Relaxed structures from a DFT study of interstitial Pt in BeO (P63mc)

They can include metastable forms and reference structures, such as a clean host or a free molecule. Learned potentials proposed many of the starting structures, and made any amorphous part.

A periodic cell (Be112O112Pt, charge +4), relaxed in r2SCAN with forces of up to 0.15 eV/Å left:
225
Lattice="-1.3454 11.6517 -4.3705 -9.4179 6.991 4.3705 9.4179 -2.3303 8.741" pbc="T T T"
Pt -1.345 11.651 -3.719
O -1.346 8.57 -2.692
O -4.009 13.187 -2.688
O -2.638 10.901 -2.437
O -0.065 10.908 -2.427
Be -1.351 9.97 -1.905
Be -2.799 12.48 -1.904
O 0.012 3.161 -0.633
O -1.341 5.432 -0.529
O -2.681 7.762 -0.514
O -0.003 7.76 -0.515
O -4.034 10.095 -0.507
O 1.34 10.092 -0.511
O -5.374 12.434 -0.515
O -6.723 14.757 -0.528
O -1.346 10.058 -0.36
O -2.718 12.442 -0.357
Be -1.348 3.891 0.007
Be -2.677 6.206 0.016
Be 0.006 6.207 0.016
Be -4.004 8.542 0.026
Be 1.336 8.531 0.025
Be -5.365 10.896 0.024
Be 2.678 10.877 0.02
Be -6.725 13.21 0.011
Be -8.066 15.521 0.002
Be -1.34 8.495 0.095
Be -2.705 10.858 0.111
Be 0.016 10.855 0.11
Be -4.07 13.227 0.091
Be -1.344 13.219 0.109
O -5.327 6.216 1.624
O 3.984 8.547 1.629
O -6.679 8.568 1.605
O -8.043 10.913 1.619
O -8.081 15.554 1.646
O -4.015 3.873 1.663
O -1.327 3.863 1.656
O 1.339 3.862 1.659
O -2.669 6.204 1.666
O 0.006 6.201 1.669
O 2.683 6.203 1.669
O -4.025 8.539 1.671
O -1.345 8.518 1.712
O 1.328 8.538 1.672
O -5.377 10.878 1.668
O -2.698 10.864 1.721
O 0.005 10.864 1.721
O 2.683 10.872 1.666
O -9.417 13.22 1.658
O -6.725 13.22 1.658
O -4.055 13.214 1.71
O -1.344 13.214 1.73
O -5.387 15.54 1.66
O 0.002 1.476 1.947
Be -2.68 3.115 2.214
Be 2.691 3.108 2.221
Be 0.004 3.16 2.221
Be -3.981 5.429 2.197
Be -1.331 5.438 2.202
Be 1.34 5.434 2.201
Be 4.005 5.394 2.196
Be -5.345 7.77 2.193
Be -2.684 7.755 2.222
Be -0.003 7.752 2.22
Be 2.638 7.755 2.198
Be -6.706 10.122 2.192
Be -4.037 10.091 2.224
Be -1.346 10.08 2.237
Be 1.343 10.087 2.221
Be 3.995 10.098 2.187
Be -5.394 12.429 2.211
Be -2.705 12.418 2.221
Be 0.015 12.417 2.22
Be -8.054 12.472 2.194
Be -9.406 14.756 2.212
Be -6.727 14.76 2.191
Be -4.061 14.757 2.198
Be -8.022 17.058 2.214
Be 1.457 0.834 2.471
Be 6.591 8.463 3.397
O -6.671 5.415 3.736
O 5.323 7.73 3.744
O 5.382 3.11 3.848
O -4.028 5.439 3.845
O 4.035 5.429 3.848
O -8.062 7.77 3.79
O -5.4 7.765 3.843
O 2.689 7.761 3.849
O -6.738 10.076 3.844
O 4.062 10.089 3.839
O -8.068 12.424 3.843
O -6.741 14.754 3.838
O 4.036 0.776 3.861
O -2.686 3.106 3.862
O 0.003 3.104 3.877
O 2.689 3.103 3.873
O -1.338 5.43 3.861
O 1.348 5.426 3.865
O -2.698 7.758 3.864
O 0.004 7.753 3.868
O -4.049 10.085 3.864
O -1.344 10.086 3.873
O 1.36 10.085 3.861
O -5.399 12.413 3.851
O -2.7 12.412 3.858
O 0.011 12.414 3.856
O -4.054 14.755 3.86
O 1.374 0.789 4.016
Be -1.347 13.128 4.343
Be -5.425 15.543 4.349
Be -2.735 15.514 4.276
Be 5.378 1.564 4.379
Be -4.036 3.888 4.38
Be -1.35 3.887 4.394
Be 1.352 3.882 4.395
Be 4.042 3.881 4.382
Be -5.358 6.22 4.374
Be -2.686 6.212 4.382
Be 0.002 6.21 4.38
Be 2.692 6.209 4.373
Be 5.378 6.189 4.373
Be -4.03 8.54 4.389
Be -1.347 8.534 4.386
Be 1.343 8.537 4.385
Be 4.016 8.545 4.376
Be -6.676 8.569 4.427
Be -2.697 10.848 4.388
Be 0.007 10.849 4.386
Be -8.054 10.887 4.381
Be -5.383 10.867 4.389
Be 2.694 10.862 4.384
Be 5.335 10.905 4.414
Be -6.734 13.202 4.383
Be -4.055 13.166 4.353
Be 1.37 13.156 4.354
Be 2.729 1.568 4.461
O 6.692 -0.759 5.992
O 5.384 1.558 6.03
O 4.045 3.886 6.033
O 6.724 3.906 6.025
O -5.4 6.212 6.017
O -2.691 6.209 6.039
O 2.69 6.209 6.049
O 5.39 6.231 6.014
O -4.046 8.533 6.034
O -1.346 8.54 6.034
O 1.352 8.543 6.032
O 4.057 8.537 6.017
O -5.399 10.852 6.038
O -2.699 10.86 6.036
O 0.006 10.862 6.033
O 2.713 10.853 6.03
O -4.059 13.155 6.002
O -1.343 13.16 6.003
O 1.377 13.153 5.999
O 2.714 1.56 6.08
O -1.348 3.881 6.062
O 1.35 3.888 6.084
O 0.007 6.205 6.075
O -6.743 8.528 6.069
O -2.721 15.517 6.082
Be -1.338 14.669 6.262
Be -1.363 5.436 6.536
Be 1.357 5.443 6.494
Be 4.053 5.43 6.546
Be 0.001 7.793 6.539
Be 2.692 7.779 6.543
Be -4.254 14.631 6.461
Be 4.051 0.77 6.579
Be 6.709 0.809 6.557
Be -0.008 3.101 6.564
Be 2.725 3.099 6.565
Be 5.391 3.108 6.56
Be 8.058 3.154 6.565
Be -4.042 5.435 6.55
Be 6.717 5.433 6.581
Be 5.339 7.739 6.584
Be -5.366 7.76 6.586
Be -2.694 7.773 6.551
Be -4.042 10.083 6.569
Be -1.348 10.094 6.558
Be 1.352 10.095 6.559
Be 4.032 10.085 6.581
Be -2.709 12.384 6.558
Be 0.022 12.385 6.558
Be 2.731 12.384 6.568
O 8.079 -1.553 8.08
O -1.339 14.76 8.079
O 4.061 0.758 8.22
O 6.745 0.76 8.211
O 2.716 3.095 8.224
O 5.401 3.096 8.208
O -4.055 5.441 8.2
O 4.068 5.438 8.193
O -2.697 7.776 8.201
O 0 7.791 8.209
O 2.711 7.79 8.188
O -1.345 10.115 8.207
O 1.349 10.113 8.205
O -2.682 12.446 8.21
O -0.003 12.445 8.21
O -0.008 3.102 8.27
O -1.358 5.435 8.254
O 1.346 5.437 8.382
Be 1.379 3.808 8.61
Be -0.051 6.279 8.595
Be 4.087 3.886 8.72
Be -2.756 6.248 8.699
Be 2.82 6.286 8.687
Be -1.374 8.58 8.712
Be 1.373 8.58 8.712
Be -2.694 10.872 8.745
Be 0.004 10.873 8.745
Be 5.391 1.552 8.752
Be -1.339 13.142 8.783
Be 1.409 5.473 10.168
O 1.381 3.865 10.441
O 0.002 6.25 10.44
O -1.372 8.587 10.364
Be -1.417 5.486 10.638
Be 2.913 2.975 10.834
Be 0 8.018 10.832
Be 1.518 3.889 12.095
Be 0.095 6.356 12.095

A periodic cell (Be112O112Pt, charge +2), relaxed in r2SCAN with forces of up to 0.12 eV/Å left:
225
Lattice="-1.3454 11.6517 -4.3705 -9.4179 6.991 4.3705 9.4179 -2.3303 8.741" pbc="T T T"
O -1.346 8.567 -2.752
O -2.705 10.889 -2.722
O -0.009 10.881 -2.721
O -4.041 13.24 -2.709
Be -1.359 10.113 -2.198
Be -2.718 12.415 -2.171
O -2.7 7.832 -0.624
O 0.006 7.825 -0.59
O -0.019 3.13 -0.535
O -1.33 5.468 -0.524
O -4.052 10.123 -0.549
O -1.353 10.121 -0.547
O 1.343 10.11 -0.532
O -5.387 12.442 -0.536
O -2.698 12.433 -0.524
O -6.735 14.76 -0.536
Be -1.41 3.881 -0.179
Be -2.775 6.27 -0.19
Be 0.073 6.323 -0.168
Be -1.353 8.575 -0.061
Be -0.016 1.547 -0.005
Be -4.068 8.581 -0.049
Be 1.361 8.575 -0.005
Be -5.394 10.891 -0.006
Be -2.703 10.878 -0.003
Be -0.002 10.871 0.003
Be 2.682 10.884 0.016
Be -6.733 13.212 -0.008
Be -4.047 13.194 0.022
Be -1.337 13.153 0.048
Be -8.084 15.539 -0.008
Be -5.413 15.52 0.036
Be -9.446 17.865 -0.001
O -3.094 6.433 1.326
Be -0.103 4.831 1.443
O 0.299 6.288 1.496
O -4.063 3.905 1.64
O 1.222 3.966 1.648
O -5.498 6.225 1.644
O 2.806 6.244 1.648
O -1.351 8.532 1.602
O -4.107 8.629 1.628
O -8.082 10.881 1.65
O -9.421 13.22 1.641
O -6.727 13.219 1.642
O -8.068 15.549 1.639
O -0.009 1.54 1.66
O -1.323 3.912 1.653
O -6.754 8.561 1.657
O 1.365 8.571 1.65
O 4.048 8.566 1.666
O -5.401 10.899 1.651
O -2.697 10.872 1.651
O -0.006 10.866 1.653
O 2.683 10.888 1.659
O -4.04 13.196 1.666
O -1.341 13.183 1.676
O -5.385 15.534 1.681
Be -2.78 7.882 2.005
Be -4.201 5.453 2.133
Be -8.061 12.439 2.132
Be -9.419 14.798 2.131
Be 1.349 0.75 2.197
Be -2.769 3.101 2.229
Be 2.734 3.088 2.206
Be 4.105 5.444 2.194
Be -5.433 7.782 2.166
Be 0.035 7.792 2.163
Be 2.73 7.814 2.194
Be -6.731 10.106 2.159
Be -4.062 10.14 2.173
Be -1.348 10.098 2.173
Be 1.348 10.111 2.191
Be 4.033 10.115 2.192
Be -5.388 12.438 2.182
Be -2.692 12.419 2.202
Be -0.001 12.413 2.2
Be -4.054 14.731 2.249
Be -6.735 14.764 2.188
Be -8.088 17.093 2.191
Be 0.018 2.942 2.321
Be 1.572 5.58 2.284
Pt -1.869 5.736 2.628
O -2.601 7.558 3.731
O 1.347 0.769 3.84
O 4.029 0.785 3.83
O 2.677 3.112 3.821
O 5.374 3.105 3.822
O -6.765 5.441 3.842
O 4.054 5.44 3.834
O 0.035 7.725 3.83
O -8.09 7.78 3.844
O -5.401 7.764 3.831
O 2.705 7.773 3.841
O 5.379 7.777 3.838
O -1.356 10.041 3.825
O -6.729 10.097 3.835
O -4.034 10.065 3.833
O 1.34 10.091 3.839
O 4.031 10.111 3.844
O -8.046 12.425 3.783
O -5.372 12.418 3.836
O -2.69 12.404 3.845
O -0.009 12.405 3.843
O -6.732 14.759 3.843
O -2.685 3.117 3.868
O 0.016 3.058 3.885
O -4.121 5.427 3.896
O 1.406 5.45 3.861
O -4.052 14.743 3.878
Be -8.046 10.87 4.242
O -1.155 5.305 4.349
Be 2.686 1.548 4.379
Be 5.372 1.555 4.365
Be 1.361 3.883 4.414
Be 4.037 3.892 4.363
Be -5.449 6.211 4.396
Be 2.748 6.235 4.411
Be 5.39 6.225 4.363
Be -6.751 8.543 4.367
Be -4.115 8.549 4.371
Be -1.295 8.495 4.361
Be 1.367 8.55 4.379
Be 4.042 8.559 4.375
Be 6.715 8.553 4.368
Be -5.376 10.878 4.365
Be -2.683 10.852 4.371
Be -0.006 10.855 4.372
Be 2.679 10.878 4.373
Be 5.364 10.879 4.372
Be -6.688 13.217 4.356
Be -4.022 13.193 4.387
Be -1.346 13.187 4.39
Be 1.325 13.198 4.371
Be -5.383 15.535 4.397
Be -2.695 15.526 4.393
Be -1.313 3.762 4.548
Be 0.117 6.22 4.524
Be -2.837 6.156 4.602
O 6.72 -0.767 6.028
O 2.679 1.554 6.019
O 5.364 1.551 5.999
O 1.336 3.887 6.042
O 4.015 3.892 5.996
O 6.72 3.892 6.008
O -5.406 6.223 6.04
O 2.704 6.224 6.038
O 5.37 6.231 6.001
O -4.034 8.527 5.992
O -1.353 8.514 6.007
O -6.747 8.565 6.021
O 1.346 8.551 6.027
O 4.03 8.563 6.022
O -5.395 10.872 6.017
O -2.694 10.856 6.016
O -0.012 10.86 6.019
O 2.682 10.884 6.023
O -4.004 13.2 6.03
O -1.347 13.195 6.032
O 1.324 13.203 6.022
O -2.7 15.541 6.037
O -2.732 6.21 6.136
O 0.06 6.24 6.14
O -1.346 3.806 6.154
Be 6.695 0.777 6.522
Be 5.347 3.102 6.502
Be 8.071 3.131 6.504
Be 4.039 5.442 6.548
Be 6.72 5.476 6.496
Be 5.368 7.782 6.545
Be -1.348 10.083 6.548
Be 4.021 0.781 6.554
Be 0.013 3.073 6.624
Be 2.681 3.103 6.56
Be -4.08 5.421 6.626
Be -1.323 5.414 6.605
Be 1.374 5.437 6.618
Be -5.391 7.761 6.566
Be -2.691 7.775 6.598
Be 0.014 7.782 6.602
Be 2.692 7.779 6.566
Be -4.029 10.092 6.55
Be 1.34 10.101 6.556
Be 4.02 10.106 6.558
Be -2.676 12.418 6.558
Be -0.01 12.418 6.554
Be 2.655 12.427 6.556
Be -4.029 14.765 6.564
Be -1.367 14.757 6.56
O 5.328 3.089 8.117
O 8.06 -1.534 8.216
O 4.017 0.774 8.205
O 6.696 0.788 8.191
O 0.003 3.088 8.248
O 2.668 3.099 8.203
O -4.054 5.433 8.243
O -1.348 5.432 8.239
O 1.351 5.43 8.246
O 4.029 5.439 8.199
O -2.695 7.777 8.224
O -0.008 7.783 8.238
O 2.685 7.774 8.213
O -1.351 10.095 8.201
O 1.342 10.102 8.208
O -2.69 12.428 8.203
O -0.005 12.427 8.202
O -1.365 14.769 8.207
Be 5.34 1.566 8.71
Be 3.996 3.884 8.714
Be 2.684 6.22 8.747
Be -1.353 8.554 8.746
Be 1.343 8.552 8.737
Be -2.694 10.878 8.723
Be -0.005 10.88 8.72
Be -1.349 13.214 8.72
Be 1.335 3.876 8.767
Be -2.695 6.212 8.753
Be -0.004 6.214 8.754
O 1.307 3.888 10.409
O -0.014 6.225 10.405
O -1.359 8.56 10.406
Be 2.623 3.104 10.933
Be -1.358 5.442 10.929
Be 1.323 5.44 10.926
Be -0.009 7.77 10.889

A periodic cell (Be112O112Pt), relaxed in r2SCAN:
225
Lattice="-1.3454 11.6517 -4.3705 -9.4179 6.991 4.3705 9.4179 -2.3303 8.741" pbc="T T T"
Be -1.779 9.848 -3.156
O -4.04 13.206 -2.712
Be -2.678 12.385 -2.178
Pt -0.858 10.381 -1.437
O -2.736 7.677 -0.556
O -4.136 10.105 -0.555
O 0 3.111 -0.534
O -1.349 5.421 -0.532
O -0.013 7.749 -0.516
O 1.549 10.121 -0.478
O -5.397 12.433 -0.531
O -2.711 12.428 -0.511
O -6.724 14.757 -0.534
Be 0.008 1.567 -0.007
Be -1.346 3.879 0.006
Be -2.717 6.162 0.004
Be 0.006 6.195 0.007
Be -4.035 8.545 -0.001
Be 1.352 8.552 0.017
Be -5.44 10.877 0.001
Be -6.734 13.207 0
Be -4.049 13.22 0.009
Be -8.061 15.535 -0.013
Be -1.42 8.37 0.131
Be -2.879 10.898 0.133
Be 0.391 11.099 0.12
O -1.754 9.862 0.159
O -9.09 18.055 1.492
O 0.011 1.548 1.644
O -5.377 6.215 1.648
O 2.685 6.216 1.648
O -6.723 8.547 1.645
O 4.022 8.554 1.634
O -6.739 13.212 1.649
O -8.073 15.548 1.639
O -4.04 3.87 1.658
O -1.345 3.871 1.655
O 1.351 3.879 1.656
O -2.707 6.175 1.657
O 0.012 6.176 1.658
O -4.03 8.547 1.657
O 1.337 8.54 1.664
O -8.085 10.878 1.651
O -5.422 10.88 1.654
O 0.067 10.914 1.658
O 2.727 10.885 1.678
O -9.418 13.202 1.652
O -4.06 13.237 1.661
O -1.348 13.207 1.672
O -5.381 15.544 1.655
O -1.338 8.373 1.781
O -2.833 10.97 1.784
Be -1.395 10.068 1.915
Be 1.415 0.866 2.184
Be -2.689 3.098 2.193
Be -0.001 3.105 2.19
Be 2.718 3.147 2.191
Be -4.038 5.419 2.19
Be -1.346 5.423 2.191
Be 1.346 5.425 2.189
Be 4.028 5.449 2.175
Be -2.708 7.721 2.238
Be 0.014 7.716 2.237
Be -5.377 7.77 2.183
Be 2.679 7.767 2.18
Be -6.744 10.105 2.186
Be -4.085 10.105 2.235
Be 1.368 10.087 2.212
Be 4.052 10.1 2.194
Be -8.08 12.433 2.187
Be -5.395 12.435 2.183
Be -2.722 12.47 2.236
Be 0.005 12.452 2.214
Be -9.45 14.791 2.187
Be -6.73 14.759 2.183
Be -4.042 14.771 2.188
Be -7.961 17.103 2.181
O -2.692 3.112 3.841
O -0.001 3.11 3.842
O 5.38 3.106 3.828
O 2.724 3.167 3.845
O -6.7 5.425 3.796
O -4.028 5.429 3.837
O -1.342 5.432 3.842
O 1.342 5.433 3.842
O 4.023 5.448 3.827
O -8.069 7.799 3.798
O -5.385 7.766 3.838
O 2.67 7.764 3.83
O 5.318 7.753 3.762
O -6.731 10.11 3.834
O -1.348 10.092 3.807
O 1.349 10.089 3.843
O 4.039 10.095 3.843
O -8.071 12.424 3.836
O -5.386 12.433 3.83
O -0.004 12.435 3.848
O -6.726 14.757 3.832
O -4.032 14.768 3.841
O 4.081 0.8 3.851
O 1.469 0.939 3.897
O -2.714 7.749 3.87
O 0.012 7.746 3.871
O -4.064 10.086 3.865
O -2.692 12.456 3.873
Be 6.543 8.651 4.222
Be 5.35 6.204 4.333
Be -7.973 6.272 4.314
Be -1.349 8.557 4.34
Be -2.677 10.859 4.329
Be -0.026 10.854 4.338
Be 4.173 -0.754 4.402
Be 0.013 1.558 4.393
Be 5.41 1.563 4.372
Be 2.78 1.658 4.407
Be -4.034 3.884 4.374
Be -1.343 3.882 4.375
Be 1.348 3.889 4.376
Be 4.051 3.911 4.374
Be -5.35 6.216 4.37
Be -2.682 6.206 4.383
Be 0.001 6.205 4.385
Be 2.675 6.214 4.37
Be -4.039 8.542 4.388
Be 1.332 8.538 4.381
Be 3.987 8.542 4.364
Be -6.709 8.571 4.371
Be -8.071 10.877 4.374
Be -5.385 10.885 4.377
Be 2.682 10.871 4.378
Be -6.73 13.207 4.366
Be -4.046 13.211 4.362
Be -1.346 13.21 4.378
Be -5.38 15.543 4.36
O 7.968 5.989 5.812
O 6.478 8.568 5.816
O 6.737 -0.77 6.015
O 5.387 1.542 6.025
O 6.695 3.822 6.007
O -1.341 3.883 6.029
O 1.346 3.88 6.03
O 4.037 3.886 6.027
O -5.285 6.228 6.02
O -2.654 6.212 6.028
O 0.007 6.206 6.032
O 2.678 6.209 6.022
O 5.358 6.203 5.997
O -1.342 8.546 6.014
O 1.326 8.543 6.026
O 3.961 8.543 6.01
O -6.666 8.621 6.022
O -4.016 8.553 6.031
O -5.369 10.903 6.021
O -2.687 10.868 5.996
O -0.002 10.867 6.002
O 2.682 10.874 6.024
O -4.052 13.211 5.997
O -1.345 13.213 6.045
O 1.353 13.202 6.008
O -2.687 15.536 6.04
O 2.723 1.578 6.055
Be 6.67 5.35 6.543
Be -2.672 7.773 6.549
Be -0.011 7.768 6.548
Be 5.275 7.762 6.545
Be -4.028 10.105 6.542
Be -1.346 10.094 6.533
Be 1.337 10.093 6.549
Be -2.721 12.407 6.499
Be 0.024 12.407 6.513
Be -4.07 14.751 6.509
Be -1.352 14.756 6.537
Be 4.052 0.777 6.578
Be 6.731 0.78 6.559
Be 0.001 3.107 6.562
Be 2.694 3.12 6.574
Be 5.366 3.08 6.561
Be 8.07 3.098 6.555
Be -3.985 5.444 6.558
Be -1.327 5.434 6.56
Be 1.344 5.432 6.561
Be 4.019 5.432 6.559
Be -5.345 7.787 6.561
Be 2.65 7.764 6.559
Be 4.023 10.098 6.558
Be 2.693 12.421 6.556
O -2.741 12.389 8.129
O 8.062 -1.503 8.159
O 4.035 0.768 8.219
O 6.721 0.78 8.211
O 0.003 3.11 8.22
O 2.685 3.111 8.222
O 5.359 3.076 8.209
O -3.961 5.443 8.208
O -1.321 5.434 8.214
O 1.349 5.431 8.214
O 4.028 5.432 8.206
O -2.671 7.773 8.206
O -0.005 7.769 8.202
O 2.654 7.762 8.207
O -1.343 10.1 8.199
O 1.344 10.09 8.204
O 0.035 12.392 8.153
O -1.378 14.743 8.339
Be -1.348 12.996 8.586
Be 2.693 1.55 8.739
Be -1.34 3.885 8.738
Be 1.344 3.884 8.747
Be 4.035 3.883 8.744
Be -2.65 6.222 8.738
Be 0.013 6.22 8.732
Be 2.691 6.213 8.74
Be -1.338 8.546 8.738
Be 1.331 8.541 8.742
Be -2.706 10.842 8.727
Be 0.012 10.849 8.743
Be 6.712 -0.753 8.753
Be 5.373 1.542 8.753
O 1.334 3.878 10.417
O 0.008 6.224 10.377
O -1.343 8.54 10.391
Be 2.708 3.099 10.908
Be -1.338 5.469 10.893
Be 1.351 5.457 10.909
Be -0.001 7.775 10.926

A periodic cell (Be112O112Pt, charge -2), relaxed in r2SCAN:
225
Lattice="-1.3454 11.6517 -4.3705 -9.4179 6.991 4.3705 9.4179 -2.3303 8.741" pbc="T T T"
O -1.345 8.537 -2.712
O -2.76 10.772 -2.709
O 0.083 10.771 -2.711
Be -1.33 10.11 -2.171
Be -2.992 12.171 -1.906
O -4.266 12.992 -1.921
O 0.017 3.147 -0.667
O -1.352 5.467 -0.532
O -2.691 7.782 -0.53
O 0.011 7.778 -0.527
O -4.061 10.084 -0.5
O -1.328 10.085 -0.508
O 1.376 10.075 -0.521
O -6.716 14.74 -0.522
Be 0.002 1.532 -0.416
O -5.622 12.295 -0.323
O -2.657 12.33 -0.328
Be -4.121 13.185 -0.243
Be -2.676 6.209 0.001
Be -0.024 6.21 0.019
Be -4.039 8.535 0.013
Be -1.335 8.54 0.006
Be 1.358 8.54 0.014
Be 0.029 10.845 0.047
Be -8.054 15.527 0.002
Be -1.41 3.686 0.126
Be -5.437 10.812 0.091
Be -2.68 10.82 0.097
Be -6.809 13.195 0.085
O -1.955 2.364 0.803
O -4.014 3.864 1.614
O -6.709 8.533 1.631
O 4.056 8.565 1.649
O -8.055 10.888 1.627
O 2.705 10.893 1.646
Pt -0.098 1.556 1.65
O 1.424 4 1.667
O -5.373 6.203 1.654
O -2.702 6.273 1.66
O 0.05 6.324 1.674
O 2.726 6.266 1.66
O -4.04 8.545 1.663
O -1.337 8.561 1.667
O 1.374 8.583 1.666
O -5.391 10.829 1.722
O -2.693 10.833 1.72
O 0.011 10.861 1.694
O -9.433 13.208 1.659
O -6.766 13.214 1.718
O -4.062 13.19 1.692
O -1.327 13.205 1.673
O -8.054 15.501 1.656
O -5.387 15.53 1.667
O -1.226 4.186 1.785
Be -2.597 2.946 2.081
Be 2.688 3.094 2.191
Be -3.998 5.403 2.175
Be 4.044 5.447 2.183
Be 1.385 5.525 2.191
Be -1.327 5.6 2.244
Be -5.371 7.752 2.191
Be -2.696 7.791 2.19
Be 0.029 7.825 2.199
Be 2.716 7.803 2.195
Be -6.74 10.082 2.213
Be -4.046 10.084 2.229
Be -1.338 10.098 2.22
Be 1.369 10.12 2.207
Be 4.048 10.118 2.165
Be -8.092 12.433 2.216
Be -5.383 12.426 2.183
Be -2.711 12.438 2.153
Be 0.002 12.434 2.191
Be -4.041 14.726 2.159
Be -9.418 14.754 2.196
Be -6.72 14.75 2.208
Be -8.03 17.034 2.189
Be 1.574 0.669 2.311
Be 0.036 3.477 2.342
O -8.007 7.725 3.726
O 4.063 0.766 3.815
O 5.382 3.136 3.806
O -6.71 5.421 3.83
O -4.023 5.441 3.833
O 4.039 5.449 3.836
O -5.362 7.76 3.833
O -2.683 7.791 3.844
O 2.707 7.797 3.846
O 5.378 7.769 3.83
O 4.071 10.13 3.834
O -2.69 12.427 3.843
O 0.003 12.428 3.848
O -4.044 14.751 3.831
O 2.703 3.107 3.852
O -2.662 3.174 3.919
O -1.331 5.527 3.903
O 1.365 5.475 3.853
O 0.022 7.806 3.855
O -6.743 10.085 3.857
O -4.04 10.096 3.867
O -1.334 10.104 3.86
O 1.368 10.114 3.852
O -8.082 12.438 3.855
O -5.393 12.421 3.857
O -6.719 14.762 3.856
O 1.463 0.717 3.963
O 0.029 3.189 3.952
Be 0.042 1.534 4.339
Be 5.368 1.581 4.308
Be 6.721 8.57 4.348
Be -2.69 15.508 4.321
Be 4.051 -0.776 4.364
Be 2.733 1.551 4.411
Be -4.005 3.877 4.374
Be -1.356 3.921 4.406
Be 1.376 3.909 4.415
Be 4.037 3.894 4.363
Be -8.055 6.213 4.381
Be -5.365 6.201 4.361
Be -2.69 6.233 4.382
Be 0.016 6.248 4.394
Be 2.704 6.238 4.373
Be 5.381 6.224 4.372
Be -6.725 8.528 4.384
Be -4.03 8.546 4.377
Be -1.335 8.557 4.378
Be 1.364 8.57 4.384
Be 4.057 8.58 4.393
Be -8.102 10.877 4.379
Be -5.398 10.874 4.383
Be -2.689 10.885 4.37
Be 0.012 10.884 4.378
Be 2.726 10.89 4.392
Be -6.729 13.208 4.376
Be -4.04 13.199 4.357
Be -1.346 13.197 4.363
Be 1.351 13.2 4.378
Be -5.371 15.535 4.365
O 5.318 1.61 5.898
O -2.682 15.491 5.946
O 1.368 3.892 6.05
O 4.028 3.893 6.015
O 6.72 3.888 6.013
O -5.351 6.194 6.016
O -2.686 6.22 6.03
O 0.017 6.224 6.039
O 2.685 6.202 6.022
O 5.363 6.181 6.025
O -6.587 8.53 6.024
O 1.341 8.549 6.032
O 3.984 8.492 6.046
O -3.991 8.551 6.019
O -1.332 8.555 6.021
O -5.371 10.887 6.027
O -2.69 10.892 6.016
O -0.009 10.885 6.024
O 2.652 10.856 6.043
O -4.031 13.208 6.02
O -1.337 13.204 6.022
O 1.358 13.194 6.028
O 2.704 1.566 6.051
O -1.34 3.896 6.061
Be 6.69 0.856 6.357
Be 0.005 3.097 6.543
Be 5.375 3.119 6.541
Be -4.024 5.42 6.547
Be -1.338 5.436 6.55
Be -5.312 7.752 6.544
Be -2.67 7.773 6.541
Be -4.033 10.116 6.539
Be -1.353 10.118 6.543
Be -4.027 14.76 6.545
Be -1.34 14.754 6.547
Be 4.048 0.796 6.55
Be 2.702 3.108 6.572
Be 8.061 3.1 6.588
Be 1.352 5.431 6.563
Be 4.028 5.422 6.559
Be 6.73 5.434 6.563
Be 2.664 7.732 6.568
Be 5.328 7.707 6.575
Be 0.006 7.775 6.551
Be 1.312 10.109 6.569
Be -2.686 12.441 6.555
Be 0.009 12.435 6.563
Be 2.736 12.414 6.56
Be 3.842 9.982 6.744
O 6.561 0.943 7.849
O 8.076 -1.637 7.954
O 4.015 0.781 8.202
O 0.009 3.092 8.194
O 2.697 3.104 8.215
O 5.36 3.149 8.193
O -4.032 5.431 8.19
O -1.338 5.437 8.191
O 1.345 5.418 8.203
O 4.031 5.432 8.208
O 2.653 7.716 8.214
O -2.685 7.783 8.174
O 0 7.77 8.184
O -1.365 10.122 8.181
O 1.277 10.104 8.216
O -2.69 12.443 8.207
O 0 12.435 8.214
O -1.34 14.762 8.208
Be 6.806 -0.627 8.399
Be 5.381 1.572 8.677
Be 1.346 3.861 8.725
Be 4.041 3.884 8.749
Be -2.694 6.217 8.685
Be 0.009 6.217 8.705
Be 2.687 6.193 8.736
Be 1.342 8.55 8.735
Be -1.338 8.57 8.69
Be -2.697 10.89 8.738
Be -0.032 10.883 8.754
Be -1.342 13.219 8.752
O -2.698 6.222 10.298
O 0.025 6.215 10.334
O -1.331 8.579 10.293
O 1.353 3.855 10.364
Be -1.349 5.398 10.762
Be -0.007 7.816 10.849
Be 2.709 3.091 10.926
Be 1.389 5.404 10.856
